Formula & Space group & Method & Remark & Result & experiment \\
\hline
triclinic C$_{12}$H$_{17}$ClN$_{4}$O & P-1 & r2SCAN+rVV10 & - & dE_g/dP -111 meV/GPa; calculated V(dE_g/dV) 1.24 eV; calculated direct band gap deformation potential ∂E$_{g}$,dir/∂ln V 1.05 eV; bulk modulus (K) 11.2 GPa & - \\
monoclinic C$_{7}$H$_{3}$N$_{2}$O$_{6}$Rb & C2/c & r2SCAN+rVV10 & - & dE_g/dP -26.5 meV/GPa; calculated V(dE_g/dV) 0.40 eV; calculated direct band gap deformation potential ∂E$_{g}$,dir/∂ln V 0.29 eV; bulk modulus (K) 15.1 GPa & - \\
KMn(SeO4)2 & P-1 & r²SCAN & - & dE_g/dP -29.4 meV/GPa; calculated V(dE_g/dV) 0.78 eV; calculated direct band gap deformation potential ∂E$_{g}$,dir/∂ln V 0.76 eV; d ln μ/d ln V of the magnetic moment μ 0.04; bulk modulus (K) 26.6 GPa & - \\
monoclinic Ag1 Cu1 K4 Sb2 & C2/m & r2SCAN+rVV10 & - & dE_g/dP -3.1 meV/GPa; calculated V(dE_g/dV) 0.06 eV; calculated direct band gap deformation potential ∂E$_{g}$,dir/∂ln V 0.34 eV; bulk modulus (K) 20.8 GPa & - \\
orthorhombic Mo1 Na1 O8 P2 & P2$_{1}$2$_{1}$2$_{1}$ & r2SCAN+U & - & dE_g/dP 27.1 meV/GPa; calculated V(dE_g/dV) -0.74 eV; calculated direct band gap deformation potential ∂E$_{g}$,dir/∂ln V -0.70 eV; d ln μ/d ln V of the magnetic moment μ -0.04; bulk modulus (K) 27.4 GPa & - \\
orthorhombic Fe1 Mn1 Ni1 O4 & Imma & r2SCAN+U & - & dE_g/dP 2.2 meV/GPa; calculated V(dE_g/dV) -0.41 eV; calculated direct band gap deformation potential ∂E$_{g}$,dir/∂ln V -0.66 eV; d ln μ/d ln V of the magnetic moment μ 0.26; bulk modulus (K) 191 GPa & - \\
cubic Cr1 F6 Ta1 & Fm-3m & r2SCAN+U & - & dE_g/dP -103 meV/GPa; calculated V(dE_g/dV) 3.38 eV; calculated direct band gap deformation potential ∂E$_{g}$,dir/∂ln V 3.38 eV; d ln μ/d ln V of the magnetic moment μ 0.17; bulk modulus (K) 32.8 GPa & - \\
orthorhombic Ca1 Mo2 O4 & Cmcm & r2SCAN+U & - & dE_g/dP 2.3 meV/GPa; calculated V(dE_g/dV) -0.39 eV; calculated direct band gap deformation potential ∂E$_{g}$,dir/∂ln V -0.18 eV; d ln μ/d ln V of the magnetic moment μ 0.34; bulk modulus (K) 170 GPa & - \\
cubic Ag2 Cr1 O4 & Fd-3m & r²SCAN & - & dE_g/dP -34.1 meV/GPa; calculated V(dE_g/dV) 3.24 eV; calculated direct band gap deformation potential ∂E$_{g}$,dir/∂ln V 3.24 eV; bulk modulus (K) 95.0 GPa & Ag2 Cr1 O4 (Pnma): bulk modulus 52 GPa (powder, 295 K, X-ray diffraction in a diamond-anvil cell to 3.5 GPa) \\
tetragonal Cu2 Mo1 Se4 & I-42m & r2SCAN+rVV10 & - & dE_g/dP -75.2 meV/GPa; calculated V(dE_g/dV) 1.91 eV; calculated direct band gap deformation potential ∂E$_{g}$,dir/∂ln V 1.73 eV; bulk modulus (K) 25.3 GPa & - \\
PrBO3 & Pnma & r²SCAN & 4f levels left out & dE_g/dP 23.2 meV/GPa; calculated V(dE_g/dV) -2.70 eV; calculated direct band gap deformation potential ∂E$_{g}$,dir/∂ln V -2.70 eV; bulk modulus (K) 116 GPa & - \\
Zn3(VO)2(PO4)4 & Fmm2 & r²SCAN & - & dE_g/dP -2.7 meV/GPa; calculated V(dE_g/dV) 0.13 eV; calculated direct band gap deformation potential ∂E$_{g}$,dir/∂ln V 0.03 eV; bulk modulus (K) 48.5 GPa & - \\
MnGe2O6 & C2/c & r2SCAN+U & - & dE_g/dP 35.8 meV/GPa; calculated V(dE_g/dV) -4.03 eV; calculated direct band gap deformation potential ∂E$_{g}$,dir/∂ln V -3.81 eV; d ln μ/d ln V of the magnetic moment μ 0.28; bulk modulus (K) 113 GPa & - \\
γ-B & - & r²SCAN & - & dE_g/dP -3.7 meV/GPa; calculated V(dE_g/dV) 0.83 eV; calculated direct band gap deformation potential ∂E$_{g}$,dir/∂ln V 1.19 eV; bulk modulus (K) 225 GPa & bulk modulus 227 GPa (γ (orthorhombic)) \\
cryolite-type Na$_{3}$FeF$_{6}$ & - & r2SCAN+U & - & dE_g/dP -0.8 meV/GPa; calculated V(dE_g/dV) 0.04 eV; calculated direct band gap deformation potential ∂E$_{g}$,dir/∂ln V 0.04 eV; d ln μ/d ln V of the magnetic moment μ 0.00; bulk modulus (K) 52.4 GPa & - \\
tetragonal As1 Ba4 Bi1 O1 & I4mm & r2SCAN+rVV10 & - & dE_g/dP -42.7 meV/GPa; calculated V(dE_g/dV) 1.60 eV; calculated direct band gap deformation potential ∂E$_{g}$,dir/∂ln V 1.60 eV; bulk modulus (K) 37.4 GPa & - \\
Y2AgCuO4 & P-6m2 & r²SCAN & - & dE_g/dP 28.9 meV/GPa; calculated V(dE_g/dV) -3.42 eV; calculated direct band gap deformation potential ∂E$_{g}$,dir/∂ln V -4.15 eV; bulk modulus (K) 118 GPa & - \\
monoclinic Au1 Br1 F6 & P2$_{1}$ & r2SCAN+rVV10 & - & dE_g/dP -63.5 meV/GPa; calculated V(dE_g/dV) 1.08 eV; calculated direct band gap deformation potential ∂E$_{g}$,dir/∂ln V 1.00 eV; bulk modulus (K) 17.1 GPa & - \\
orthorhombic Ce2 S5 Zr1 & Pnma & r²SCAN & - & dE_g/dP -27.5 meV/GPa; calculated V(dE_g/dV) 2.02 eV; calculated direct band gap deformation potential ∂E$_{g}$,dir/∂ln V 2.02 eV; d ln μ/d ln V of the magnetic moment μ 0.12; bulk modulus (K) 73.6 GPa & - \\
orthorhombic Al1 Ba2 Sc1 Te5 & Cmc2$_{1}$ & r2SCAN+rVV10 & - & dE_g/dP -96.7 meV/GPa; calculated V(dE_g/dV) 3.17 eV; calculated direct band gap deformation potential ∂E$_{g}$,dir/∂ln V 2.56 eV; bulk modulus (K) 32.8 GPa & - \\
Cs2LiRh3F12 & R-3m & r²SCAN & - & dE_g/dP 53.0 meV/GPa; calculated V(dE_g/dV) -2.53 eV; calculated direct band gap deformation potential ∂E$_{g}$,dir/∂ln V -2.59 eV; bulk modulus (K) 47.7 GPa & - \\
monoclinic C$_{8}$H$_{18}$Cu$_{2}$I$_{2}$N$_{2}$ & P2$_{1}$/c & r2SCAN+rVV10 & - & dE_g/dP 158 meV/GPa; calculated V(dE_g/dV) -1.60 eV; calculated direct band gap deformation potential ∂E$_{g}$,dir/∂ln V -1.82 eV; bulk modulus (K) 10.1 GPa & - \\
monoclinic H1 Na1 O1 & P2$_{1}$/m & r2SCAN+rVV10 & - & dE_g/dP 187 meV/GPa; calculated V(dE_g/dV) -5.74 eV; calculated direct band gap deformation potential ∂E$_{g}$,dir/∂ln V -5.74 eV; bulk modulus (K) 30.6 GPa & - \\
orthorhombic K1 Rb1 S1 & Pnma & r2SCAN+rVV10 & - & dE_g/dP 197 meV/GPa; calculated V(dE_g/dV) -4.19 eV; calculated direct band gap deformation potential ∂E$_{g}$,dir/∂ln V -4.19 eV; bulk modulus (K) 21.3 GPa & - \\